Simulation summary

Formula	Symmetry	System	Theory	Cell volume per atom [Å^3/atom]	expt.
L12 ZrAl3	Pm-3m	at 6 GPa	r2SCAN+SOC	16.2	ZrAl3 (I4/mmm) at ambient pressure: volume = 17.26 Å³/atom (diffraction)
MoW3C4	Cm, monoclinic	-	PBEsol	10.9	-